Calculated properties

revPBE predicts that Ge1 Hf1 N8 Si4 (Pm) has an electron effective mass m* of 0.58 m_e. PBE predicts that anti-NiAs-type NbN (starting prototype: NiAs) has an average volume per atom of 11 A^3/atom. In experiments on it, the volume is 10.55 Å³/atom (diffraction). PET-OMAD-S (machine-learned potential) gives TiMoN (Imma) (-0.5% uniaxial strain along [010]) an average volume per atom of 12 A^3/atom. PBE gives O9 Pb3 Sn1 Ti2 (Pmm2) (+1.2% (010) biaxial strain) a maximum distance from Pb to its first-shell neighbors of 2.929 Å and a strain component in the direction normal to (010) of -0.894 %. LDA predicts that Ag2 Ga1 Lu1 O4 (P1) (remark: doubtful: it includes the strain energy of another functional's geometry) has an E<sub>form</sub> of -1.9 eV atom⁻¹. TPSS gives Al2AsSb (R3m) (remark: doubtful) an electron effective mass m* of 0.12 m_e. r2SCAN predicts that Ge1 Sn2 (P-3m1) (under 3 GPa pressure) has an average volume per atom of 29 A^3/atom. PET-OMAD-S (machine-learned potential) gives Co1 Ni2 Ru1 Si8 (Cmmm) (under 4 GPa pressure) an average volume per atom of 13 A^3/atom. PBE gives Ir2 O8 Ru1 V1 (Cmm2) an E<sub>form</sub> of -1.2 eV atom⁻¹. PET-OMat-S (machine-learned potential) predicts that ordered GeS<sub>0.5</sub>Te<sub>0.5</sub> (Pm) (+1.6% (001) biaxial strain) has a wavenumber of the lowest-lying optical phonon at the Brillouin zone centre (negative if imaginary) of 73.54 cm-1. PBE predicts that Ge1 Se8 Si1 Sn2 (Pmmm) has an average volume per atom of 26 A^3/atom. LAK predicts that Co1 Cu2 Ni1 (R-3m) has a magnetic moment per atom of 0.6 Bohr magnetons per atom.